First-principles data

CsCl-type CoSi in Pm-3m by WC → electronic DOS in a window of about ±0.2 eV centered on the Fermi energy 0.899 states/eV per atom, mean magnitude of the group velocity on the Fermi surface 2.479 10⁵ m/s, spin polarization ratio near the Fermi energy -54.06 %, maximum spin magnetic moment on a single atom 0.487 μ_B
VLi₃SSe₃ in #160 by HSE06 (remark: doubtful) → harmonic mean of the directional hole effective masses 1.518 m₀
Al3NbMo4 in P4/mmm, -1% biaxial strain in the (100) plane by r2SCAN → unit-cell parameter c 5.698 Å, D_calc 7.465 g/cm3, average nearest-neighbour interatomic distance 2.617 Å, min. Al–1NN distance 2.634 Å, maximum first-shell bond length around aluminum 2.849 Å, strain along the (100) plane normal 0.504 %
TiPbSe₃ in #38 by MACE-MPA-0 (machine-learned potential) (remark: without LO-TO splitting) → highest Γ-point phonon frequency 236 1/cm
TaPb₂ScO₆ in #127, [100] axis strained uniaxially by -1% by SevenNet-0 (machine-learned potential) → mean atomic volume 14 A^3/atom
FeRh2Al3 in P4/mmm by WC → electronic DOS in a window of about ±0.2 eV centered on the Fermi energy 0.529 states/eV per atom
FeRuBi₂O₆ in #123, at 5 GPa by PBEsol → calculated bandgap 0.0 eV
Ta₅Se₄ in #87 by PBEsol → mean atomic volume 18 A^3/atom
MoS₃ in #173 by r2SCAN → D_calc 3.752 g/cm3, average nearest-neighbour interatomic distance 2.193 Å, lattice parameter a 6.023 Å, unit-cell parameter c 5.414 Å, average S-site bond length (first coordination sphere) 2.193 Å
BiOsBa₂O₆ in #148 by MACE-MPA-0 (machine-learned potential) (remark: doubtful: the cell is unstable against strain in DFT) → K_0 130 GPa
HgSrGeSe₄ in #40, at 3 GPa by PBEsol → calculated bandgap 0.9 eV [measured: HgSrGeSe4 (Ama2) at ambient pressure: optical gap 2.42 eV (at an unstated temperature)]
Sn₂Ti₃N₅ in #12, -1% equibiaxial strain in (010) by r2SCAN → mean atomic volume 12 A^3/atom
NbAs in #109, lattice fixed to that of NbP by r2SCAN → average nearest-neighbour interatomic distance 2.541 Å, mean bond length between the As site and its 6 nearest neighbours 2.542 Å
Zn₆SSe₂Te₃ in #6, +1.5% equibiaxial strain in (001) by HSE06@PBE → calculated minimum direct energy gap 1.829 eV
GaIrFe₆ in #166 by r2SCAN → formation energy -0.1 eV atom⁻¹
Al₆Tl₄TiHf in #121 by PET-MAD-S 1.6 (machine-learned potential) → shear modulus (VRH average) 37.23 GPa, Hill Young's modulus E_H 94.41 GPa, elastic stiffness coefficient c11 117.7 GPa, elastic stiffness coefficient c12 28.01 GPa, elastic stiffness coefficient c13 45.80 GPa, elastic stiffness coefficient c33 142.7 GPa
VBaO₂H in #123 by SCAN+rVV10 → mean atomic volume 12 A^3/atom
HgCd₃Te₄ in #42, [110] axis strained uniaxially by +1.5% by PBEsol (remark: doubtful: it relaxed to a cell whose proportions differ from the given one's by over 8%) → harmonic mean of the directional hole effective masses 0.065 m₀, energy relative to the unstrained structure 0.866 meV atom⁻¹, axial stress under uniaxial loading (tensile positive) 0.584 GPa
RbCl2 in I4/mmm, +1.5% biaxial strain in the (110) plane by AM05 → mean atomic volume 37 A^3/atom
Cu₂KPSe₄ in #23 by SevenNet-l3i5 (machine-learned potential) → mean atomic volume 26 A^3/atom
Ag4SiGeSe2Te4 in Cm by PET-MAD-S 1.6 (machine-learned potential) → mean atomic volume 29 A^3/atom
Sc8Si in I4/mmm by PBEsol → mean atomic volume 22 A^3/atom
Hf3Zr3PdSb2 in P-62m by PBEsol → formation energy -0.6 eV atom⁻¹
Cu₂MgSiTe₄ in #121 by SCAN → calculated bandgap 1.0 eV